Simulation summary

[DFT (PBE)] BiInSb₂Te₆, ultrathin sheet (remark: doubtful: it includes the strain energy of another functional's geometry): ΔE_mix vs. isostructural 2D BiSbTe₃ and 2D InSbTe₃ = 4.439 meV per atom
[DFT (PBE)] V2HfMoO8 (space group Cmmm), Ni substituting for V, 1 in 4 (remark: doubtful): substitutional energy = 3.94 eV
[DFT (PBE)] ScInN2 (space group P4/mmm), (110) surface, 6.8 Å film: electron work function = 3.79 eV
[DFT (PBE)] ordered Sn₀.₂Si₀.₈C (space group Cm): lattice constant a = 10.59 Å, lattice parameter b = 3.186 Å, c-axis lattice parameter = 7.830 Å, D_calc = 4.203 g/cm^3, nearest-neighbor distance averaged over all atoms = 1.915 Å, average nearest-neighbor distance around Sn (CN = 4) = 2.145 Å
[DFT-LDA] Cu (space group Fm-3m), (111) surface, 8.4 Å film: calculated E_gap = 0.00 eV [experiment: bulk Cu (Fm-3m): band gap = 0 eV (a metal, no gap)]
[r2SCAN meta-GGA] NbWO4 (space group P-421m), (100) surface, 7.4 Å film: electron work function = 4.81 eV
[DFT (PBEsol)] BaSbBr (space group Fdd2): bulk modulus = 27 GPa
[r2SCAN meta-GGA] NiPtRu₂(110) slab (space group Pmmm), 8.7 Å thick: nearest-neighbor distance averaged over all atoms = 2.512 Å, film thickness measured between the outermost atomic centers = 6.583 Å, shortest nearest-neighbor distance = 2.406 Å
[PBE+D3(BJ)] ReMoS₄ (space group Pmma), ultrathin sheet, 3L: electron work function = 4.39 eV
[DFT (PBE)] SnNi₂LaSi(100) slab (space group I4mm), 6.4 Å thick: density of electronic states g(E) within roughly 0.2 eV on either side of the Fermi level = 0.818 states/eV per atom
[r2SCAN+rVV10] PdNa₂C₂(112̄0) slab (space group P3̄m1), 8.9 Å thick: CBM depth below vacuum = 2.97 eV
[PET-OMat-S (machine-learned potential)] ordered PbSe₀.₇₅Te₀.₂₅ (space group R3̄m), neutral missing Se atom (site 1 of 2), supercell size: 32 atoms, reference: pure elements: ΔE_f = 2.14 eV
[DFT (PBE)] L12 Pt₃Sc, substitutional Li on the Pt site, 4.17% Li doping (remark: doubtful): density of electronic states g(E) within roughly 0.4 eV on either side of the Fermi level = 0.558 states/eV per atom
[DFT-LDA] AlGa₂As₃, (112̄0)-cut slab, ~8 Å slab cut parallel to the {110} planes of the cubic parent structure: calculated lowest direct band-gap energy E_dir = 1.325 eV
[AM05] Ga₂InScO₆ (space group P3̄m1), substitutional Cd on the Ga site, 1 out of 6: calculated largest gap near E_F = 1.886 eV, calculated energy gap between occupied and unoccupied states = 0.000 eV
[PET-OMat-S+D3(BJ) (machine-learned potential)] ordered BiSbSe₀.₅Te₂.₅ (space group Cm), neutral missing Sb atom (next to 3 Se and 3 Te), supercell size: 30 atoms, reference: pure elements: ΔE_f = 1.47 eV
[r2SCAN meta-GGA] MnP-type nickel monosilicide(001) slab (space group Pnma), 11.0 Å thick: density of electronic states g(E) within roughly 0.2 eV on either side of the Fermi level = 0.350 states/eV per atom
[r2SCAN meta-GGA] D024 HfPd3 (space group P63/mmc), neutral Hf vacancy (site 1 of 2), 32-atom cell, Hf-rich: ΔE_f = 4.64 eV
[DFT (PBEsol)] GeSi₁₁ (space group Pmm2), neutral missing Si atom (site 6 of 7), supercell size: 24 atoms (remark: doubtful): net spin magnetic moment per cell = 0.173 μB, largest atomic spin magnetic moment = 0.017 μB
[DFT (PBEsol)] ordered Ta₀.₅Nb₀.₅C (space group P4/mmm): lattice constant a = 3.144 Å, c-axis lattice parameter = 4.444 Å
[DFT (PBEsol)] MgPb₂S₂Se (space group P3̄m1), substitutional As on the S site, doped with 25% arsenic, biaxially strained by +3% in the ordered crystal's own (0001) plane: lattice constant a = 4.154 Å, c-axis lattice parameter = 9.921 Å, mean dopant-site bond length (CN = 6) = 2.866 Å, relative change in volume per atom = 1.028 %
[PW91] Co (cobalt metal), (001)-cut slab, ~12 Å thick: density of electronic states g(E) within roughly 0.2 eV on either side of the Fermi level = 1.246 states/eV per atom, spin polarization ratio near the Fermi energy = -75.83 %, largest atomic spin magnetic moment = 1.814 μB
[DFT-LDA] MoW₂Si₆(100) slab (space group C2/m), 15.6 Å thick: density of electronic states g(E) within roughly 0.2 eV on either side of the Fermi level = 0.332 states/eV per atom
[DFT (PBE)] ZnSiN₂ (zinc silicon nitride) (space group P3m1), (112̄0) slab, 4.6 Å thick: CBM depth below vacuum = 4.45 eV
[r2SCAN+D3(BJ)] BiSb₃Se₃Te₃ (space group Cm), neutral Bi-on-Se antisite (next to 3 Bi and 3 Sb), supercell size: 30 atoms (remark: doubtful: the moment doesn't fit the electron count, so bands are partly filled on this k-mesh): calculated largest gap near E_F = 0.345 eV, calculated energy gap between occupied and unoccupied states = 0.000 eV
[r2SCAN meta-GGA] PdSe2 (space group Pa-3), (100) surface, 6.3 Å film: surface energy σ = 0.23 J m⁻²
[DFT-LDA] Ta₄GaSe₈ (space group F4̄3m), neutral missing Se atom (4-fold site), supercell size: 26 atoms (remark: doubtful): density of electronic states g(E) within roughly 0.4 eV on either side of the Fermi level = 0.358 states/eV per atom
[r2SCAN meta-GGA] ordered Mg₀.₅Hg₀.₅Se₀.₅Te₀.₅ (space group R3m), substitutional I on the Te site (next to 3 Hg and 1 Mg), 1 out of 8: lattice constant a = 4.477 Å, c-axis lattice parameter = 44.01 Å, mean dopant-site bond length (CN = 4) = 3.101 Å, relative change in volume per atom = 1.647 %
[DFT (PBE)] Ta3Ge2Si4 (space group C222), (001) surface, 6.7 Å film (remark: doubtful): density of electronic states g(E) within roughly 0.2 eV on either side of the Fermi level = 0.820 states/eV per atom
[r2SCAN meta-GGA] BiAs, (100) film, about 11 Å thick: density of electronic states g(E) within roughly 0.2 eV on either side of the Fermi level = 0.105 states/eV per atom
[r2SCAN meta-GGA] Ca2Au2Pb (space group P4/mbm), (100) surface, 4.0 Å film: electron work function = 3.27 eV
[PET-MAD-S 1.6+D3(BJ) (machine-learned potential)] orthorhombic Sb2Se3 (space group Pnma): cell volume per atom = 27.9 Å^3/atom [experiment: volume = 27.09 Å³/atom (diffraction)]